According to r2SCAN meta-GGA, orthorhombic CoSi in Pnma (uniaxial strain ∥ [010]: +0.5%) has a lattice constant a of 5.243 Å, a lattice constant b of 2.907 Å, a lattice constant c of 5.972 Å, a density of 6.351 g/cm³, a mean distance to the nearest neighbour of 2.265 Å and a shortest distance from Co to its first shell of neighbours of 2.265 Å. In the lab, unstrained CoSi (P213) shows a density of 6.582 g/cm³ (X-ray).
According to r2SCAN meta-GGA, tetragonal Al2BP2As in I-4m2 ((001) in-plane biaxial strain of -0.8%) has a lattice constant a of 3.625 Å, a lattice constant c of 16.33 Å, a density of 3.120 g/cm³, a mean distance to the nearest neighbour of 2.228 Å, a shortest distance from Al to its first shell of neighbours of 2.332 Å and a longest distance from Al to its first shell of neighbours of 2.376 Å.
At the r2SCAN meta-GGA level, IrCu7 in P4/mmm shows a lattice constant a of 3.632 Å, a lattice constant c of 7.192 Å, a density of 11.15 g/cm³ and a mean distance to the nearest neighbour of 2.532 Å.
According to r2SCAN meta-GGA, herzenbergite (SnS) (pressure: 4.5 GPa) has a lattice constant a of 10.92 Å, a lattice constant b of 3.926 Å, a lattice constant c of 4.222 Å, a density of 5.534 g/cm³, a mean distance to the nearest neighbour of 2.610 Å and a shortest distance from Sn to its first shell of neighbours of 2.610 Å. As measured, SnS (Pnma) has a = 11.188, b = 3.977, c = 4.318 Å (295 K, powder XRD, on the paper's own axes). As measured, SnS (Pnma) at ambient pressure has a density of 5.08 g/cm³ (288 to 298 K).
According to DFT (PBEsol), rhombohedral BiFeLa3 in R3m has a lattice constant a of 7.324 Å, a lattice constant c of 9.047 Å, a density of 8.079 g/cm³ and a mean distance from Fe to its 6 nearest neighbours of 2.603 Å.
At the r2SCAN meta-GGA level, monoclinic ordered MgSiP0.5Sb0.5As in C2 shows a lattice constant a of 12.19 Å, a lattice constant b of 5.976 Å, a lattice constant c of 6.011 Å, a density of 3.490 g/cm³, a mean distance to the nearest neighbour of 2.395 Å and a β of the conventional cell of 117.7 °.
At the r2SCAN meta-GGA level, AlB4N3P2 in R3m shows a lattice constant a of 2.961 Å, a lattice constant c of 36.08 Å, a density of 3.167 g/cm³, a mean distance to the nearest neighbour of 1.720 Å, a shortest distance from B to its first shell of neighbours of 1.533 Å and a longest distance from B to its first shell of neighbours of 1.952 Å.
According to DFT (PBEsol), orthorhombic Al4Ga3Zn in Imm2 has a lattice constant a of 5.479 Å, a lattice constant b of 9.071 Å, a lattice constant c of 5.451 Å, a density of 4.688 g/cm³ and a mean distance to the nearest neighbour of 2.647 Å.
According to r2SCAN meta-GGA, orthorhombic Ir5V3 in Amm2 has a lattice constant a of 4.331 Å, a lattice constant b of 5.433 Å, a lattice constant c of 9.328 Å, a density of 16.86 g/cm³ and a mean distance to the nearest neighbour of 2.640 Å.
At the r2SCAN meta-GGA level, cubic InAuZr in F-43m shows a lattice constant a of 6.470 Å, a density of 9.883 g/cm³, a mean distance to the nearest neighbour of 2.802 Å and a shortest distance from Au to another atom of 2.802 Å.
According to r2SCAN meta-GGA, cubic InMn4Nb in F-43m has a lattice constant a of 7.409 Å, a density of 6.982 g/cm³ and a mean distance to the nearest neighbour of 2.743 Å.
According to DFT (PBEsol), YCuP2 in I-4m2 has a lattice constant a of 3.836 Å, a lattice constant c of 9.274 Å, a density of 5.219 g/cm³ and a mean distance to the nearest neighbour of 2.413 Å.
At the r2SCAN meta-GGA level, rhombohedral Al4In3P6As in R3m shows a lattice constant a of 4.021 Å, a lattice constant c of 69.07 Å, a density of 3.673 g/cm³ and a mean distance to the nearest neighbour of 2.417 Å.
At the r2SCAN meta-GGA level, monoclinic CaGeTe2 in C2/m shows a lattice constant a of 7.570 Å, a lattice constant b of 4.371 Å, a lattice constant c of 7.665 Å, a density of 5.102 g/cm³, a mean distance to the nearest neighbour of 3.072 Å and a mean distance from Te to its 6 nearest neighbours of 3.107 Å.
According to r2SCAN meta-GGA, trigonal RhIr2Mg6 in P-3m1 has a lattice constant a of 4.489 Å, a lattice constant c of 8.420 Å, a density of 7.154 g/cm³ and a mean distance to the nearest neighbour of 2.627 Å.
According to r2SCAN meta-GGA, tetragonal FeLaGe3 in I4mm has a lattice constant a of 4.340 Å, a lattice constant c of 9.964 Å, a density of 7.302 g/cm³, a mean distance to the nearest neighbour of 2.468 Å, a shortest distance from La to its first shell of neighbours of 3.125 Å and a longest distance from La to its first shell of neighbours of 3.492 Å. Measurements on it find a = 4.368 Å (single crystal, 300 K, single-crystal X-ray diffraction).